DFT results

compound & symmetry & system & functional & remark & result & expt. \\
\hline
SiGe & Cc & - & GFN1-xTB (tight binding) & - & atomic volume 23 Å³ per atom & - \\
Cu$_{12}$Sn$_{2}$SiGe & Fmm2 & -3% (010) biaxial strain & PW91 & - & electronic density of states near the Fermi level (within about 0.4 eV) 0.254 states/eV per atom & - \\
LiCaGa & P-6m2 & on the lattice of LiCaSn & PET-OMat-S (machine-learned potential) & - & lowest optical phonon frequency at Γ (imaginary shown as negative) 52.75 1/cm & - \\
ScBiAl$_{2}$O$_{6}$ & R32 & - & DFT (PBE) & - & hole effective mass m$_{h}$* harmonically averaged over directions 1.225 m_0 & - \\
β-MgCl2 & P-3m1 & - & rev-vdW-DF2 & - & crystallographic density D$_{x}$ 2.388 g/cm^3; mean NN distance 2.506 angstrom; unit-cell edge length a 3.629 angstrom; lattice parameter c 5.804 angstrom; average distance from the Mg site to its 6 nearest neighbors 2.506 angstrom & a = 3.641, c = 5.927 Å (diffraction); MgCl2 (hexagonal, R-3m): density 2320 kg/m³ (298 K) \\
ordered InP$_{0.2}$As$_{0.8}$ & R3m & - & PET-OMat-S (machine-learned potential) & - & E$_{form}$ -0.2 eV per atom & - \\
Ga$_{2}$Al$_{2}$N$_{3}$P & Pm & - & PET-OMAD-S (machine-learned potential) & - & elastic Debye temperature θ$_{D}$ 545.1 K & - \\
MoTeO6 & Pmn21 & +1% biaxial strain in the (010) plane & rev-vdW-DF2 & doubtful & electronic density of states near the Fermi level (within about 0.4 eV) 0.176 states/eV per atom & - \\
Ni$_{3}$Sn$_{4}$ & C2/m & -1% (100) biaxial strain & DFT (PBEsol) & - & unit-cell edge length a 12.21 angstrom; unit-cell parameter b 3.993 angstrom; lattice parameter c 5.137 angstrom; crystallographic density D$_{x}$ 8.930 g/cm^3; mean NN distance 2.558 angstrom; shortest center-to-vertex distance in the Ni coordination polyhedron 2.513 angstrom & Ni3Sn4 (C2/m): a = 12.214, b = 4.06, c = 5.219 Å (diffraction, on the paper's own axes); unstrained Ni3Sn4 (C2/m): density 8.65 g/cm³ (298 K) \\
BiTe & P$\bar{3}$m1 & strained +3% in shear between [0001] and [1$\bar{1}$00] & PBE+D4 & - & elastic strain energy 3.821 meV per atom; shear component of the stress tensor 1.232 GPa & - \\
Ba$_{2}$ZrTiO$_{6}$ & Fm$\bar{3}$m & under uniaxial strain of +0.5% in the [110] direction & PET-OMat-S+D3(BJ) (machine-learned potential) & - & lowest optical phonon frequency at Γ (imaginary shown as negative) 100.1 1/cm & - \\
ZrNiH2 & Cmmm & - & TPSS & doubtful: it includes the strain energy of another functional's geometry & E$_{form}$ -0.3 eV per atom & - \\